Computed values

In experiments on unstrained KBe2BO3F2 (R32), the optical gap is 9.7 eV (7 K, lowest). At the DFT-r2SCAN level, KBe$_{2}$BO$_{3}$F$_{2}$ (No. 167) ([11$\bar{2}$0], [0001] shear strain component = +2.25%) shows a calculated band gap of 6.96 eV.
According to DFT-r2SCAN, Ti$_{3}$Pt$_{12}$Cu (No. 123) (cell parameters taken from Mn$_{3}$Pt$_{12}$Cu) has a calculated band gap of 0.00 eV.
At the DFT-HSE06 level, La$_{2}$FeO$_{4}$ (No. 139) shows a calculated band gap of 0.00 eV.
According to DFT-PBEsol, CaPdPO$_{6}$ (No. 149) (biaxially strained by -2.4% in the (0001) plane) has a calculated band gap of 0.00 eV.
At the DFT-HSE06 level, Sr$_{4}$As$_{2}$ClBr (No. 2) (P2/m ordering) shows a calculated band gap of 2.07 eV.
At the GLLB-SC level, SrZrO$_{3}$ (SZO) (No. 63) (at 7.5 GPa) shows a calculated band gap of 6.80 eV.
At the GW (G0W0 from HSE06) level, SnZnSe$_{2}$ (No. 156) (at 2 GPa) shows a calculated band gap of 0.83 eV.
At the B1WC level, AgSeO3 (P21/m) (on the lattice of AgTeO3) shows a calculated band gap of 1.50 eV.
At the PBE0 level, Sr2ScTaO6 (P4/mmm) shows a calculated band gap of 3.36 eV.
According to WC, YFe2C6 (P-31m) has a calculated band gap of 0.00 eV.
At the PBEsol+DMFT level, Ni4ZnGaN2 (P-6m2) shows a calculated band gap of 0.00 eV.
According to DFT-HSE06, Mg3ZnN2O (P4/mmm) has a calculated band gap of 1.35 eV.
According to DFT-HSE06, Ni$_{3}$GeS$_{4}$ (No. 25) has a calculated band gap of 0.00 eV.
According to TASK, BaGa2B2O7 (Cmcm) (-4.5% biaxial strain in the (001) plane, other dimensions held) has a calculated band gap of 6.40 eV.
According to DFT-HSE06, Ba$_{3}$Be$_{3}$As$_{2}$PH$_{3}$ (No. 146) (biaxially strained by +2.4% in the (10$\bar{1}$0) plane) has a calculated band gap of 2.09 eV.
At the DFT-PBEsol level, trirutile WV$_{2}$O$_{6}$ ([100] axis strained uniaxially by +0.75%) shows a calculated band gap of 0.00 eV.
At the DFT-PBEsol level, a two-dimensional structure of W$_{2}$MoS$_{6}$ shows a calculated band gap of 1.80 eV.
According to r2SCAN+D3(BJ), IrAsO2F6 (Cmmm) has a calculated band gap of 0.55 eV.
At the DFT-r2SCAN level, In6N3P2As (Pmm2) shows a calculated band gap of 0.00 eV.
At the r2SCAN+rVV10 level, CdSnSSe (No. 25) (cell parameters taken from PbSnSSe) shows a calculated band gap of 0.00 eV.
According to RS-DDH, LiAgCrO$_{4}$ (No. 82) has a calculated band gap of 4.00 eV.
At the AM05 level, NbAgGe2 (P4/nmm) shows a calculated band gap of 0.00 eV.
According to DFT-PBEsol, Mo$_{7}$Al (No. 225) has a calculated band gap of 0.00 eV.
At the DFT-r2SCAN level, AgIn$_{2}$F$_{7}$ (No. 166) (remark: doubtful: two programs disagree under PBEsol) shows a calculated band gap of 1.12 eV.
At the HSE12s level, AgSe (No. 87) shows a calculated band gap of 0.00 eV.
As measured, Y2BiO2 (I4/mmm) at ambient pressure has a band gap of 0 eV (a metal, no gap). According to LAK, Y$_{2}$BiO$_{2}$ (No. 139) (at 2.5 GPa) has a calculated band gap of 0.00 eV.
At the DFT-r2SCAN level, NaLiTiF$_{6}$ (No. 149) shows a calculated band gap of 5.34 eV.
According to HSE06+D3(BJ), W$_{2}$N$_{3}$ (ditungsten trinitride) (No. 194) ([0001] axis strained uniaxially by +2.4%) has a calculated band gap of 0.00 eV.
According to r2SCAN+rVV10, SrAg$_{3}$Al$_{2}$ (No. 191) (+3% uniaxial deformation along [0001], cell otherwise fixed) has a calculated band gap of 0.00 eV.
According to HSE12s, Ti3PtS8 (R-3m) (at 4.5 GPa) has a calculated band gap of 0.58 eV.
According to PBEsol+DMFT, PrCoSi (No. 129) (remark: 4f levels left out) has a calculated band gap of 0.00 eV.
According to DD-r2SCANH, C$_{6}$H$_{2}$Cl$_{2}$N$_{2}$O (No. 19) (cell parameters taken from C$_{6}$H$_{2}$Br$_{2}$N$_{2}$O) has a calculated band gap of 4.43 eV.